DFT results

According to PBEsol+DMFT, NiTaO4 (I41md) has a largest lasting moment of a d shell in the paramagnet of 0.932 μB and a largest instantaneous moment of a d shell of 1.362 μB. According to HSE, La2FeAlO6 (I4/m) (remark: not the ground state) has a volume of 11 Å³ per atom. According to rev-vdW-DF2, a neutral indium antisite on the copper site (site 4 of 4) in AgCu3In (P-1) (30 atoms per supercell) has a density of states within about 0.4 eV of the Fermi level of 0.300 states/eV per atom. At the HSE level, a 2D sheet of MoTe2 (P-6m2) (4-layer stack) shows a calculated smallest direct gap of 1.466 eV and a hole mass (harmonic mean over directions) of 0.556 m_e. When MoTe2 (P63/mmc) is measured, the smallest direct gap is 1.06 eV (roughly, as the A exciton's energy, at an unstated temperature, by spectroscopic ellipsometry, on exfoliated multilayer flakes).